DFT results

a (210)-oriented V2MoRe surface [Fm-3m] was studied in DFT (r2SCAN), where its γ_surf equals 3.6 J/m2. Within DFT (r2SCAN), Y16RuW7O48 [P1] is found to have a calculated density of 6.36 g/cm³, an E_hull (compound itself excluded from the hull) of 20 meV/atom and a cohesive energy Ec of 6.89 eV/atom. When Ti2Sn (P63/mmc) is measured, the volume is 17.81 Å³/atom (diffraction). Ti2Sn [P6_3/mmc] was studied in DFT (r2SCAN), where its mean atomic volume equals 18 Å3/atom. a (102)-oriented Ba4Pt surface [P2/m] was studied in r2SCAN+rVV10, where its γ_surf equals 0.3 J/m2. When Ge2SeS (alloy, Pnma) is measured, the ionisation energy is 5.6 eV (XPS). Within r2SCAN+rVV10, a (001)-oriented Ge2SeS surface [Pmc2_1] (remark: from the mean of two unlike faces) is found to have a semilocal EA of 3.72 eV and a semilocal ionisation potential IP = E_vac − EV of 4.97 eV. a (110)-oriented Mg4Ag5In surface [P4/mmm] was studied in DFT (r2SCAN), where its γ_surf equals 0.8 J/m2. AgCuInGaTe4 [I-4] was studied in a search for surface states (r2SCAN) (remark: may differ on a face or cut of like energy; a narrow gap among heavy atoms, without spin-orbit coupling), where its computed band gap narrowing due to unoccupied surface states equals 0.00 eV, its computed in-gap extent of occupied surface states above the bulk VBM equals 0.00 eV and its computed energy range of the band gap covered by surface states equals 0.00 eV. ZrNiSb [Pnma] was studied in DFT (r2SCAN), where its K0 equals 145 GPa. A W_Si center in Zn2SiO4 phase IV was studied in r2SCAN, against HSE06's band edges, where its EC − ED equals 0.80 eV and its distance of the deepest charge transition level from the closer band edge equals 1.39 eV. Within an optimally tuned hybrid (PBE-based, with a spin-orbit correction), Zn2TaN3 [Cmc2_1] is found to have a computed Eg,dir − Eg,fund (OT hybrid functional) of 0.07 eV. YTh2 [P-3m1] was studied in r2SCAN+D4, where its mean atomic volume equals 32 Å3/atom. Zn4Te3Se [I-42m] was studied in r2SCAN+rVV10, where its calculated density equals 5.63 g/cm³, its E_hull (compound itself excluded from the hull) equals 12 meV/atom and its cohesive energy Ec equals 2.70 eV/atom. Within DFT-PBEsol, 6H-SrIrO3 is found to have an enthalpy of formation of -1.7 eV/atom. Within DFT (r2SCAN), Y2CoMnO6 [P2_1/c] is found to have a maximum local magnetic moment of 2.57 μ_B and a Js of 0.00 T. Within r2SCAN+rVV10, Zn5Te4S [I-4] is found to have a mean atomic volume of 26 Å3/atom. Within DFT (r2SCAN), a (110)-oriented BaSiO3 surface [P2_12_12_1] is found to have a semilocal ionisation potential IP = E_vac − EV of 6.92 eV and a semilocal EA of 1.56 eV.